- Sr6MgCdIr2O12 (space group R32): DFT (LDA) formation energy per atom -2.47 eV/atom
- Mo₂Sn₂S₅Se₃ (space group Cm): rev-vdW-DF2 formation energy per atom -0.46 eV/atom
- Pb₂STe (space group Cm): DFT-PBEsol formation energy per atom -0.44 eV/atom
- AuIn₂AgSn (space group Amm2): DFT-r2SCAN (remark: doubtful: it includes the strain energy of another functional's geometry) formation energy per atom 0.03 eV/atom
- orthorhombic PtGe: DFT (LDA) (remark: doubtful: it includes the strain energy of another functional's geometry) formation energy per atom -0.50 eV/atom [experimental value: formation enthalpy = -90.79 kJ/mol (direct synthesis calorimetry)]
- ZrTaC₂ (space group P4/mmm): PET-MAD-S 1.6 (machine-learned potential) formation energy per atom -0.88 eV/atom
- Mn₂FeCoNi₁₂ (space group I4/mmm): PET-OMat-S (machine-learned potential) formation energy per atom -0.08 eV/atom
- MgZnGeO4 (space group C2/m): DFT (LDA) (remark: doubtful: it includes the strain energy of another functional's geometry) formation energy per atom -2.14 eV/atom
- TaNb₂V₃N₆ (space group Amm2): PET-OMAD-S (machine-learned potential) formation energy per atom -1.28 eV/atom
- Cd₆MgHg₅S₆Te₆ (space group P31m): WC (remark: doubtful: it includes the strain energy of another functional's geometry) formation energy per atom -0.36 eV/atom
- Pb3SSeTe (space group I4mm): SevenNet-l3i5 (machine-learned potential) formation energy per atom -0.48 eV/atom
- HfTiSn₂O₈ (space group Imm2): rSCAN (remark: doubtful: it includes the strain energy of another functional's geometry) formation energy per atom -2.68 eV/atom
- AlBN₂ (space group P3m1): DFT-PBE formation energy per atom -0.91 eV/atom
- Na₂SbNbO₆ (space group Fm-3m): DFT-PBE formation energy per atom -2.04 eV/atom
- Th₂Se₃S₃ (space group Pm): r2SCAN+D3(BJ) formation energy per atom -1.70 eV/atom
- AuCuSb (space group Pmm2): DFT-PBEsol formation energy per atom 0.03 eV/atom
- Li8Cd4SnPd3 (space group Pm-3m): LAK (remark: doubtful: it includes the strain energy of another functional's geometry) formation energy per atom -0.28 eV/atom
- Sc₅AlN₆ (space group C2/m): PET-OMAD-S+D3(BJ) (machine-learned potential) formation energy per atom -2.06 eV/atom
- ScInAl₂N₄ (space group Pm): DFT-r2SCAN (remark: doubtful: it includes the strain energy of another functional's geometry) formation energy per atom -1.23 eV/atom
- WMo₃S₅Se₃ (space group Pm): r2SCAN+rVV10 formation energy per atom -0.91 eV/atom
- Lu₂SO₂ (space group Ima2): MACE-MPA-0+D3(BJ) (machine-learned potential) formation energy per atom -3.26 eV/atom
- Ba₂CaPbO (space group P4/mmm): SCAN (remark: doubtful: it includes the strain energy of another functional's geometry) formation energy per atom -1.58 eV/atom
- Mg4AsBr5 (space group P-62m): SCAN formation energy per atom -1.43 eV/atom
- Bi₂Sb₂Te₅Se, two-dimensional structure: PBE+D3(BJ) (remark: doubtful: it includes the strain energy of another functional's geometry) formation energy per atom -0.11 eV/atom
- K₄CdAsP (space group R3m): DFT-r2SCAN formation energy per atom -0.51 eV/atom
- SrCu2N2 (space group P2/m): DFT-r2SCAN formation energy per atom 0.14 eV/atom
- Cd₄Hg₄SSeTe₆ (space group Pmm2): AM05 (remark: doubtful: it includes the strain energy of another functional's geometry) formation energy per atom -0.30 eV/atom
- LiTaO3 (space group R-3c): SevenNet-0 (machine-learned potential) formation energy per atom -2.73 eV/atom [experimental value: LiTaO3 (hexagonal, R3c): formation enthalpy = -1419.2 kJ/mol (298 K)]
- ScIn2Cu3O6 (space group C2/m): PW91 (remark: doubtful: it includes the strain energy of another functional's geometry) formation energy per atom -1.52 eV/atom
- AgBF₄ (space group Cmcm): DFT-PBEsol formation energy per atom -2.27 eV/atom
- Y₂BiO₂ (space group I4/mmm): DFT-r2SCAN formation energy per atom -2.96 eV/atom
- AgHF₂ (space group R-3m): DFT-PBE (remark: doubtful: it includes the strain energy of another functional's geometry) formation energy per atom -1.30 eV/atom